First-principles data

CdGa2P4Sn in I-4 by QSGW with the vertex → bandgap E_g (QSGW + vertex) 1.78 eV, minimum direct band gap from QSGW with vertex corrections 1.78 eV
BaSn2(OH)6 in R-3 by r2SCAN → calculated band gap 2.5 eV
CaMg3Co2H12 in P-4m2, wavelength: 555, thickness: 200 by r2SCAN → minimum plasma energy over polarizations 1.97 eV, ratio of the second-largest to the largest principal plasma energy 1, reflectivity R(λ = 555 nm) 17 %, localized surface plasmon resonance quality factor −ε_1/ε_2 at 555 nm 0.00, lightness index L* 51, a* (CIE 1976 L*a*b*) 26
Co2FeGa in Fm-3m by r2SCAN → volume 11 Å³ per atom [experiment: volume = 11.80 Å³/atom (diffraction)]
AgHg2InS4 in I-42m, (101) surface by r²SCAN+rVV10 → surface energy σ 0.4 J/m²
Li2MgCrRe2B6P12 in Cm by r2SCAN → magnetization M 0.0 μB/atom
SSe3Tc2 in P-1 by HSE06 → calculated direct band gap 1.39 eV
BaPbLuTaO6 in R3, (11-23) surface by r2SCAN → surface energy σ 1.3 J/m²
AlReRu in P4mm by r2SCAN → magnetization M 0.0 μB/atom
GeTe in Cmc21 by HSE06 with spin-orbit coupling → calculated band gap 0.9 eV [experiment: GeTe (distorted rock salt, R3m): band gap = 0.6 eV]
BeGeLa2O6 in C2 by r2SCAN → heat of formation -3.0 eV per atom
O7TiV2 in Pa-3 by r²SCAN+U+rVV10 (remark: without LO-TO splitting) → highest Γ-point phonon frequency 1056 cm^-1
GdFeO3 in Pnma by r²SCAN+U → heat of formation -2.8 eV per atom [experiment: formation enthalpy = -1370 kJ/mol (compiled experimental thermochemistry)]
CdErHg2 in Fm-3m by r2SCAN → line resistivity at 8 nm linewidth and 300 K (square cross-section, r2SCAN) 24.0 μΩ·cm
Br2Cl6GeNa4Sn in P1 by G0W0 with spin-orbit coupling → calculated band gap 4.6 eV
Ac3GeSe2 in Immm by r²SCAN+rVV10 → volume 33 Å³ per atom
Cd2SiTe4 in I-4 by r²SCAN+rVV10 → volume 32 Å³ per atom
Ga4N4OZn in P3m1 by HSE06 → HSE06 minimum same-k energy spacing from the lowest conduction band to the next near the conduction band minimum (up to 5 eV) 0.70 eV
IrMo2O6 in P42/mnm, double counting: following, bands: r2scan, kelvin: 600 by r²SCAN+DMFT at 600 K (remark: with mostly assumed scattering) → paramagnetic-state electron thermal conductivity at 600 K from dynamical mean-field theory 8.6 W/(m·K)
Ba2CuNi2 in R-3m, spin-orbit: if heavy by r2SCAN → Allen-Dynes logarithmic average frequency ω_ln (r2SCAN, any SOC correction included) 7.7 meV, twice the first moment of the Eliashberg function α²F(ω) 27 meV²
Li2Ba3Fe4As6 in C2/m by r2SCAN → shear elastic modulus 32 GPa, E-modulus 79 GPa
B6BeO13Zn3(10-10) in R3m by PBEsol → surface energy σ 1.3 J/m²
Sc3AsSe2 in C2/c, spin-orbit: if heavy by r2SCAN → r2SCAN resistivity of a square wire of width 8 nm at 300 K, including any spin-orbit correction 40.4 μΩ·cm
Ti3C2Se in P63/mmc by anisotropic Eliashberg theory in r²SCAN → anisotropic Eliashberg T_c (r2SCAN) 0.0 K
ζ-C3V4 by r2SCAN → theoretical density 5.85 g/cm³, formation energy with respect to competing phases 60 meV/atom, cohesive energy per atom 6.51 eV per atom, total DOS at the Fermi energy 0.42 per eV per atom
AcCdOP in R-3m by r2SCAN → r2SCAN-BTE phonon thermal conductivity at 300 K, maximised over all directions 6.92 W/(m·K)
YNiAlSi in Cmcm, spin-orbit: if heavy by r2SCAN → r2SCAN resistivity of a square wire of width 8 nm at 300 K, including any spin-orbit correction 22.9 μΩ·cm
Si5O9(C2O4) in C2 by HSE06 → calculated direct band gap 5.80 eV
Ga8Mg2Ni9 in R-3m by r2SCAN → theoretical density 7.44 g/cm³, formation energy with respect to competing phases -3 meV/atom, cohesive energy per atom 3.96 eV per atom, total DOS at the Fermi energy 0.38 per eV per atom
Br3OTa in P42/m by r2SCAN → theoretical density 4.45 g/cm³, formation energy with respect to competing phases 5 meV/atom, cohesive energy per atom 4.62 eV per atom
pyrite-type CdSe2 by r²SCAN+rVV10 → bulk modulus B_0 61 GPa
Zn2W3O8 in R3m by r²SCAN+U → volume 12 Å³ per atom